compound	space group	system	expt.	functional	remark	result
WSeTe	#12	under biaxial strain of -1% in the (100) plane	-	rVV10	without LO-TO splitting	highest optical phonon frequency at Γ 277 cm-1
CsAcTeSe	#160	-	-	HISS	-	calculated energy gap 3.0 eV
ZrIn2Zn	#139	-	-	DFT (PBEsol)	-	heat of formation -0.2 eV per atom
AgGeP	#160	-	-	PET-OMat-S+D3(BJ) (machine-learned potential)	-	compression modulus 62 GPa
Li2BeSiTe4	#82	-	-	hybrid DFT (HSE06)	-	effective mass of electrons 0.59 m0
BaCrF6	#166	under 4 GPa	BaCrF6 (R-3m) at ambient pressure: volume 13.83 Å³/atom (diffraction)	CHGNet 0.3.0 (machine-learned potential)	-	V/N 14 Å3/atom
Ir2CoAl4	#166	-	-	MACE-MPA-0 (machine-learned potential)	-	min. optical phonon freq. at Γ (imag. as negative) 82.43 cm-1
MgSn2	#15	fixed MgIn2 cell	-	DFT (PBEsol)	-	average DOS within approximately ±0.2 eV of the Fermi level 0.454 states/eV per atom; unscreened plasma energy averaged over polarisation directions 7.034 eV; bulk resistivity × MFP, directional mean 10.46 10⁻¹⁶ Ω m²